{"formula": "γ-Co₂SiO₄", "xc": "DFT-HSE06", "cell volume per atom [Å³/atom]": 10, "measured": "Co2SiO4 (Pnma): volume = 10.57 Å³/atom (diffraction)"}
{"formula": "CuZn2GaTe4", "sg": "I-42m", "xc": "DFT-r2SCAN", "cell volume per atom [Å³/atom]": 28}